Compound, Space group, Method, Remark, Result, expt.
Y2Bi3SbO8Br2, "I4mm, no. 107", PBEsol, -, density ρ 7.550 g cm⁻³; mean nearest-neighbor separation 2.354 angstrom; unit-cell edge length a 5.431 angstrom; lattice parameter c 18.11 angstrom; mean Bi–neighbor distance (4 nearest neighbors) 2.241 angstrom; mean Sb–neighbor distance (4 nearest neighbors) 2.125 angstrom, -
Hf4CN3, "Pm-3m, no. 221", PBE, -, density ρ 13.43 g cm⁻³; mean nearest-neighbor separation 2.281 angstrom; unit-cell edge length a 4.562 angstrom; mean N–neighbor distance (6 nearest neighbors) 2.281 angstrom; mean C–neighbor distance (6 nearest neighbors) 2.281 angstrom, -
TeMoO6, "P4cc, no. 103", PBEsol, -, density ρ 5.044 g cm⁻³; mean nearest-neighbor separation 1.853 angstrom; unit-cell edge length a 5.223 angstrom; mean Te–neighbor distance (5 nearest neighbors) 1.910 angstrom, -
HfSiN2O, "Cm, no. 8", PBE, -, density ρ 5.721 g cm⁻³; mean nearest-neighbor separation 1.789 angstrom; unit-cell edge length a 5.535 angstrom; b-axis length 9.901 angstrom; lattice parameter c 5.385 angstrom; lattice parameter β (conventional cell) 99.65 deg, -
Sn3GeO8, "P2, no. 3", PBEsol, -, density ρ 6.844 g cm⁻³; mean nearest-neighbor separation 1.964 angstrom; unit-cell edge length a 4.650 angstrom; b-axis length 5.653 angstrom; lattice parameter c 5.140 angstrom; lattice parameter β (conventional cell) 91.31 deg, -
Y3Fe2, "P63/m, no. 176", PBEsol, doubtful, density ρ 5.927 g cm⁻³; unit-cell edge length a 7.690 angstrom, -
Y2AlGaO6, R-3, PBE, -, density ρ 5.659 g cm⁻³; mean nearest-neighbor separation 1.983 angstrom; unit-cell edge length a 5.402 angstrom; lattice parameter c 12.90 angstrom; mean Al–neighbor distance (6 nearest neighbors) 1.911 angstrom; mean Ga–neighbor distance (6 nearest neighbors) 1.994 angstrom, -
BiSb3SeSTe4, "Cm, no. 8", PBE+D3(BJ), -, density ρ 6.686 g cm⁻³; mean nearest-neighbor separation 2.958 angstrom; unit-cell edge length a 19.66 angstrom; b-axis length 4.190 angstrom; lattice parameter c 7.263 angstrom; lattice parameter β (conventional cell) 96.96 deg, -
Y3NbO7, "Cmcm, no. 63", PBEsol, -, density ρ 5.510 g cm⁻³; mean nearest-neighbor separation 2.083 angstrom; unit-cell edge length a 7.343 angstrom; b-axis length 10.42 angstrom; lattice parameter c 7.432 angstrom; mean Nb–neighbor distance (6 nearest neighbors) 1.976 angstrom, -
ZrSi4GeN8, I-4, PBE, -, density ρ 4.192 g cm⁻³; mean nearest-neighbor separation 1.777 angstrom; unit-cell edge length a 6.786 angstrom; lattice parameter c 6.679 angstrom; mean Ge–neighbor distance (4 nearest neighbors) 1.917 angstrom; mean Zr–neighbor distance (4 nearest neighbors) 2.027 angstrom, -
Zr3TaSi2Ge2, "Fmmm, no. 69", PBE, -, density ρ 7.489 g cm⁻³; mean nearest-neighbor separation 2.718 angstrom; unit-cell edge length a 7.635 angstrom; b-axis length 7.741 angstrom; lattice parameter c 9.846 angstrom; mean Zr–neighbor distance (4 nearest neighbors) 2.718 angstrom, -
tantalum tetrachloride, "C2/m, no. 12", PBE+D3(BJ), -, density ρ 4.435 g cm⁻³; mean nearest-neighbor separation 2.378 angstrom; unit-cell edge length a 11.73 angstrom; b-axis length 6.762 angstrom; lattice parameter c 8.167 angstrom; lattice parameter β (conventional cell) 131.7 deg, "density = 4.35 g/cm³ (monoclinic), a = 11.898, b = 6.775, c = 8.145 Å (diffraction cell quoted from ICSD 402406, on the paper's own axes)"
Y2AgAuTi4O12, "Pm, no. 6", PBEsol, -, density ρ 6.240 g cm⁻³; mean nearest-neighbor separation 1.942 angstrom; unit-cell edge length a 5.363 angstrom; b-axis length 7.382 angstrom; lattice parameter c 5.822 angstrom; lattice parameter β (conventional cell) 90.77 deg, -
Ga5AlP6, "Cm, no. 8", PBEsol, -, density ρ 3.854 g cm⁻³; mean nearest-neighbor separation 2.353 angstrom; unit-cell edge length a 14.29 angstrom; b-axis length 3.837 angstrom; lattice parameter c 9.173 angstrom; lattice parameter β (conventional cell) 105.9 deg, -
Zr2MoW3N6, "Cm, no. 8", r2SCAN, -, density ρ 11.71 g cm⁻³; mean nearest-neighbor separation 2.186 angstrom; unit-cell edge length a 15.05 angstrom; b-axis length 2.956 angstrom; lattice parameter c 5.829 angstrom; lattice parameter β (conventional cell) 90.17 deg, -
MnW, Pm-3m, PBEsol, -, density ρ 15.15 g cm⁻³; mean nearest-neighbor separation 2.571 angstrom; mean W–neighbor distance (8 nearest neighbors) 2.571 angstrom; mean Mn–neighbor distance (8 nearest neighbors) 2.571 angstrom, -
KP2, "Fd-3m, no. 227", r2SCAN, -, density ρ 2.777 g cm⁻³; mean nearest-neighbor separation 2.934 angstrom; unit-cell edge length a 7.848 angstrom; mean P–neighbor distance (6 nearest neighbors) 2.775 angstrom, -
Hf3Ta5C5, "Cm, no. 8", PBEsol, -, density ρ 14.20 g cm⁻³; mean nearest-neighbor separation 2.183 angstrom; unit-cell edge length a 10.88 angstrom; b-axis length 6.275 angstrom; lattice parameter c 6.234 angstrom; lattice parameter β (conventional cell) 124.5 deg, -
α-cristobalite GeO2, P41212, r2SCAN, -, density ρ 3.935 g cm⁻³; mean nearest-neighbor separation 1.745 angstrom; unit-cell edge length a 4.983 angstrom; lattice parameter c 7.113 angstrom; mean Ge–neighbor distance (4 nearest neighbors) 1.745 angstrom, "a = 4.99, c = 7.06 Å (α-cristobalite type); GeO2 (phase not stated): density = 4.28 g/cm³"
Ba2PbTi3O9, "P3m1, no. 156", PBE, -, density ρ 6.449 g cm⁻³; mean nearest-neighbor separation 2.035 angstrom; unit-cell edge length a 5.696 angstrom; lattice parameter c 7.052 angstrom; mean Ba–neighbor distance (12 nearest neighbors) 2.864 angstrom; mean Pb–neighbor distance (12 nearest neighbors) 2.869 angstrom, -
Sc4CuAgAl2, P4/mmm, LDA, -, density ρ 4.641 g cm⁻³; mean nearest-neighbor separation 2.848 angstrom; mean Cu–neighbor distance (8 nearest neighbors) 2.830 angstrom; mean Ag–neighbor distance (8 nearest neighbors) 2.902 angstrom, -
V3IrO8, P2/m, LDA, -, density ρ 6.815 g cm⁻³; mean nearest-neighbor separation 1.883 angstrom; unit-cell edge length a 4.503 angstrom; b-axis length 2.840 angstrom; lattice parameter c 9.011 angstrom; lattice parameter β (conventional cell) 90.13 deg, -
Al3In3Ga2P2As6, "Pm, no. 6", PBEsol, -, density ρ 4.649 g cm⁻³; mean nearest-neighbor separation 2.450 angstrom; unit-cell edge length a 5.772 angstrom; b-axis length 4.081 angstrom; lattice parameter c 16.32 angstrom; lattice parameter β (conventional cell) 90.03 deg, -
Cs2KScV2O8, "P3m1, no. 156", PBE, -, density ρ 3.840 g cm⁻³; mean nearest-neighbor separation 2.036 angstrom; unit-cell edge length a 5.926 angstrom; lattice parameter c 8.244 angstrom; mean Cs–neighbor distance (7 nearest neighbors) 3.218 angstrom; mean K–neighbor distance (7 nearest neighbors) 3.012 angstrom, -
Li2ZnSiGeO6, "P2, no. 3", PBE, -, density ρ 3.036 g cm⁻³; mean nearest-neighbor separation 1.757 angstrom; unit-cell edge length a 5.282 angstrom; b-axis length 5.973 angstrom; lattice parameter c 5.464 angstrom; lattice parameter β (conventional cell) 118.9 deg, -
Na3S2O, "P3, no. 143", PBEsol, -, density ρ 2.166 g cm⁻³; mean nearest-neighbor separation 2.079 angstrom; unit-cell edge length a 7.273 angstrom; lattice parameter c 4.990 angstrom; nearest-neighbor distance averaged over O atoms 1.699 angstrom; nearest-neighbor distance averaged over S atoms 1.913 angstrom, -
Sn2GeC, P-4m2, PBEsol, -, density ρ 6.171 g cm⁻³; mean nearest-neighbor separation 2.351 angstrom; mean Ge–neighbor distance (4 nearest neighbors) 2.567 angstrom; mean C–neighbor distance (4 nearest neighbors) 2.279 angstrom, -
CsKSiF6, "F-43m, no. 216", PBEsol, -, density ρ 3.323 g cm⁻³; mean nearest-neighbor separation 2.016 angstrom; unit-cell edge length a 8.563 angstrom; mean Cs–neighbor distance (12 nearest neighbors) 3.057 angstrom; mean K–neighbor distance (12 nearest neighbors) 3.057 angstrom, -
Zn3Cd2HgS6, "P1, no. 1", r2SCAN, -, density ρ 5.029 g cm⁻³; mean nearest-neighbor separation 2.386 angstrom; unit-cell edge length a 6.513 angstrom; b-axis length 6.901 angstrom; lattice parameter c 6.904 angstrom; mean Hg–neighbor distance (4 nearest neighbors) 2.555 angstrom, -
Ba4SnPbO8, "Cmmm, no. 65", r2SCAN, -, density ρ 6.949 g cm⁻³; mean nearest-neighbor separation 2.238 angstrom; unit-cell edge length a 6.009 angstrom; b-axis length 13.28 angstrom; lattice parameter c 6.008 angstrom; mean Pb–neighbor distance (6 nearest neighbors) 2.169 angstrom, -
Pt4AlTlP3I3, "P3m1, no. 156", PBEsol, -, density ρ 9.587 g cm⁻³; mean nearest-neighbor separation 2.514 angstrom; unit-cell edge length a 7.330 angstrom; mean Tl–neighbor distance (3 nearest neighbors) 2.895 angstrom; mean Al–neighbor distance (3 nearest neighbors) 2.517 angstrom, -
MgHgZn4O6, "Cm, no. 8", PBEsol, -, density ρ 6.359 g cm⁻³; mean nearest-neighbor separation 1.986 angstrom; unit-cell edge length a 17.22 angstrom; b-axis length 3.268 angstrom; lattice parameter c 5.717 angstrom; lattice parameter β (conventional cell) 109.0 deg, -